DFT results

According to MACE-MPA-0 (machine-learned potential), Nd2AgGa (P4/mmm) (at 6 GPa) has a cell volume per atom of 23.7 A^3/atom.

At the r2SCAN+rVV10 level, orthorhombic TaMo3Se8 (#44) (remark: doubtful: it includes the strain energy of another functional's geometry) shows an E_f of -0.78 eV atom⁻¹.

According to PET-OMAD-S (machine-learned potential), trigonal GaAlAsSb (#156) (biaxially strained by -2% in the (0001) plane) (remark: without LO-TO splitting) has a highest phonon wavenumber at q = 0 (without LO–TO splitting) of 337 cm^-1.

At the DFT (PBEsol) level, a sheet of Sb4SSe5 shows an IP of 5.33 eV.

At the DFT (PBE) level, monoclinic NiAl5 (#12) (-1.5% uniaxial deformation along [100]) shows a theoretical band gap of 0.00 eV.

According to DFT (PBEsol), tetragonal HfZr2SnS8 (#82) has a cell volume per atom of 20.3 A^3/atom.

According to GFN1-xTB (tight binding), rhombohedral WMoS4 (#160) (-1.5% uniaxial deformation along [1-100]) (remark: doubtful: it relaxed to a cell whose proportions differ from the given one's by over 8%) has a total energy per atom referenced to zero strain of 2.145 meV atom⁻¹ and a tension-positive uniaxial stress of -2.673 GPa.

According to DFT (PBE), monoclinic AgAsO3 (#15) has a cell volume per atom of 15.9 A^3/atom. When AgAsO3 (Pca21) is measured, the volume is 13.57 Å³/atom (diffraction).

At the PET-MAD-S 1.6 (machine-learned potential) level, MnVP2 (Pmn21) (-3% uniaxial strain along [100], other dimensions held) shows a total energy per atom referenced to zero strain of 10.59 meV atom⁻¹ and a tension-positive uniaxial stress of -9.574 GPa.

According to DFT (PBEsol), monoclinic Li2InGaO4 (#10) has an elastic-constant Debye temperature TD of 521.6 K.

At the DFT (PBE) level, 3R-MoSSe (remark: doubtful: it includes the strain energy of another functional's geometry) shows an E_f of -0.75 eV atom⁻¹.

According to rev-vdW-DF2, Nb2Si (Fm-3m) has a cell volume per atom of 18.4 A^3/atom.